Within DFT (PBE), AlMoF₆ [Fm3̄m] is found to have a computed minimum direct band gap of 2.16 eV.

Measurements on Cu2S (γ) find a smallest direct gap of 1.83 eV (film, 300 K, transmission and reflection). tetragonal copper(I) sulfide was studied in HSE06 hybrid DFT, where its computed minimum direct band gap equals 1.95 eV.

K₃Ag₃Bi₂ [R3̄m] was studied in HSE06 hybrid DFT, where its computed minimum direct band gap equals 1.58 eV.

Within r2SCAN meta-GGA, Na3Li4Cu2Cl11 [P-1] is found to have a computed minimum direct band gap of 1.38 eV.

Within HSE06 hybrid DFT, Pd₆As₂Se₁₁ [P1] is found to have a computed minimum direct band gap of 1.68 eV.

C₄H₂S₄ [P1] was studied in HSE06 hybrid DFT, where its computed minimum direct band gap equals 0.90 eV.

When YPtSb (F-43m) is measured, the band gap is 0.16 eV (high-temperature resistivity). YPtSb (yttrium platinum antimonide) [F4̄3m] was studied in HSE06 hybrid DFT, where its computed minimum direct band gap equals 0.87 eV, its ρ equals 9.53 g cm⁻³ and its ΔE vs. competing phases equals -208 meV atom⁻¹.

FeOCl (iron oxychloride) [Pmmn] was studied in r2SCAN+U, where its computed minimum direct band gap equals 2.19 eV.

Within r2SCAN meta-GGA, Sr₂CuFeO₃S [P4/nmm] is found to have a computed minimum direct band gap of 1.00 eV.

Within HSEsol, NaLiSnS₂ [P4/nmm] is found to have a computed minimum direct band gap of 1.06 eV, a ρ of 3.50 g cm⁻³ and a ΔE vs. competing phases of 81 meV atom⁻¹.

Within HSE06 hybrid DFT, Ra₃BiO₃Br₃ [Pnma] is found to have a computed minimum direct band gap of 4.86 eV.

Within r2SCAN+U, Ba2YMoO6 [Immm] is found to have a computed minimum direct band gap of 0.79 eV.